Computed values

When Ti$_{3}$CN$_{2}$(10$\bar{1}$0) in P$\bar{3}$m1, #164 (d$_{slab}$ = 10.5 Å) is calculated with DFT-PBE, the surface formation energy is 2.94 J m-2.
We ran optB88-vdW on neutral $\mathrm{H_{i}}$ in B2 IrAl in Pm$\bar{3}$m, #221 (32-atom supercell) (remark: doubtful) and found that its density of states within about 0.4 eV of the Fermi energy is 0.306 states/eV per atom.
When neutral $\mathrm{Va_{Mo}}$ in molybdenum mononitride (MoN) in P3m1, #156 (36-atom supercell) is calculated with DFT-PBEsol, the average displacement of first-nearest-neighbor atoms away from the defect site is 0.059 Å and the largest displacement magnitude among host-lattice atoms is 0.111 Å.
When ordered Sn$_{0.75}$Si$_{0.25}$(11$\bar{2}$0) in P3m1, #156 (8.8-Å-thick slab passivated with hydrogen) is calculated with DFT-PBE, the γ (relative to bulk and molecular H$_{2}$) is 0.329 J m-2.
When neutral $\mathrm{S_{Ga}}$ in a sheet of gallium(II) sulfide (GaS) (36-atom supercell) is calculated with DFT-PBE (remark: doubtful), the ionization energy is 5.85 eV.
In the lab, Ti (P63/mmc) shows a volume of 17.66 Å³/atom (diffraction). We ran CHGNet 0.3.0 (machine-learned potential) on hcp titanium and found that its average volume per atom is 17.4 A^3/atom.
We ran DFT-r2SCAN on the (100) surface of AuSn2 in Pbca (10.6 Å film) and found that its E$_{vac}$ − E$_{F}$ is 4.37 eV.
When W4SeS7 in Cm is calculated with PBE+D3(BJ), the a is 25.07 Å, the b-axis length is 3.169 Å, the c lattice constant is 5.486 Å and the β angle of the conventional unit cell is 102.6 deg.